Simulation summary

Crystal  Symmetry  Case  observed  Theory  Remark  Result
tetragonal LiCuPbN2  P-4m2, No. 115  -  -  DFT (PBEsol)  doubtful  average DOS within approximately ±0.2 eV of the Fermi level 0.161 states/eV per atom
tetragonal CsO2  I4/mmm  -  -  DFT (PBE)  -  average DOS within approximately ±0.2 eV of the Fermi level 2.243 states/eV per atom; avg. Fermi velocity vF 0.838 10⁵ m/s; Drude plasma energy ħω_p averaged over directions 1.644 eV; intraband plasma energy for polarisation parallel to the basal plane 1.258 eV; c-axis unscreened plasma energy 2.223 eV; ρ × λ (directional average) 15.50 10⁻¹⁶ Ω m²
TiGeSi  Fdd2  at 3 GPa  -  DFT-LDA  -  average DOS within approximately ±0.2 eV of the Fermi level 0.366 states/eV per atom
TaS2  -  sheet, +3% biaxial strain in its plane  -  DFT (PBEsol)  -  average DOS within approximately ±0.2 eV of the Fermi level 0.564 states/eV per atom; E_strained − E_unstrained 20.32 meV atom⁻¹; mean in-plane 2D stress (positive = tensile) 3.288 N/m
PbRu2SnO6  P4/mmm  at 8 GPa  -  SCAN  -  average DOS within approximately ±0.2 eV of the Fermi level 0.900 states/eV per atom
tau-MnAl  P4/mmm  on the lattice of MnGa  unstrained MnAl (τ, P4/mmm): ordered moment 1.94 μB (for Mn)  DFT (PBEsol)  -  average DOS within approximately ±0.2 eV of the Fermi level 0.580 states/eV per atom; avg. Fermi velocity vF 4.740 10⁵ m/s; spin polarisation of the electronic states near the Fermi level -36.28 %; highest spin magnetic moment among all atomic sites 2.356 μB
trigonal HfTiNbN3  P3m1, No. 156  -2.4% equibiaxial strain in (0001)  -  optB88-vdW  -  average DOS within approximately ±0.2 eV of the Fermi level 0.404 states/eV per atom; E_strained − E_unstrained 16.62 meV atom⁻¹; average in-plane stress (tensile positive) -10.22 GPa
orthorhombic ZnAuAg2  Pmm2, No. 25  -  -  optB88-vdW  -  average DOS within approximately ±0.2 eV of the Fermi level 0.266 states/eV per atom
NbMoC2  Pmm2  +0.5% biaxial strain in the (001) plane  -  DFT-LDA  -  average DOS within approximately ±0.2 eV of the Fermi level 0.619 states/eV per atom; avg. Fermi velocity vF 3.717 10⁵ m/s; E_strained − E_unstrained 1.246 meV atom⁻¹; average in-plane stress (tensile positive) 3.588 GPa
tetragonal Mn2Sb  P4/nmm  -  ordered moment 3.87 μB (single crystal, for Mn, single-crystal neutron diffraction extrapolated to 0 K)  DFT (PBEsol)  not the ground state  average DOS within approximately ±0.2 eV of the Fermi level 0.947 states/eV per atom; spin polarisation of the electronic states near the Fermi level -6.34 %; highest spin magnetic moment among all atomic sites 2.861 μB
Pb2RuTiO6  I4/m  -  -  SCAN  -  average DOS within approximately ±0.2 eV of the Fermi level 0.229 states/eV per atom; spin polarisation of the electronic states near the Fermi level -100 %; highest spin magnetic moment among all atomic sites 1.392 μB
cubic Mg2Pb  Fm-3m, No. 225  uniaxial strain ε = +1% along [110]  -  DFT (PBEsol)  -  average DOS within approximately ±0.2 eV of the Fermi level 0.101 states/eV per atom; E_strained − E_unstrained 0.379 meV atom⁻¹; uniaxial stress (tension positive) 0.514 GPa
hexagonal Ti3Co3GeSi2  P-62m, No. 189  -  -  SCAN  -  average DOS within approximately ±0.2 eV of the Fermi level 0.673 states/eV per atom
orthorhombic TiTaSi4  Amm2, No. 38  -  -  r2SCAN meta-GGA  -  average DOS within approximately ±0.2 eV of the Fermi level 0.389 states/eV per atom
RuSn2  I4/mcm  at 10 GPa  -  WC  -  average DOS within approximately ±0.2 eV of the Fermi level 0.603 states/eV per atom
rhombohedral HfNb2VC4  R3m, No. 160  +1% equibiaxial strain in (0001)  -  DFT (PBE)  -  average DOS within approximately ±0.2 eV of the Fermi level 0.432 states/eV per atom; E_strained − E_unstrained 3.788 meV atom⁻¹; average in-plane stress (tensile positive) 5.450 GPa